{"compound": "orthorhombic SrSnO3", "space_group": "Pnma", "system": "Rb substituting for Sr, 1 in 8", "method": "r²SCAN", "calculated maximum bandgap in the neighbourhood of the Fermi energy [eV]": 2.435, "calculated gap between the highest occupied and lowest unoccupied levels [eV]": 0.000, "experiment": "undoped SrSnO3 (Pnma): band gap 4.1 eV"}
{"compound": "TlSbP₂S₆", "space_group": "P2₁, monoclinic", "method": "M06-SX", "calculated maximum bandgap in the neighbourhood of the Fermi energy [eV]": 3.150, "calculated gap between the highest occupied and lowest unoccupied levels [eV]": 3.150, "experiment": "band gap 2.34 eV (powder, diffuse reflectance)"}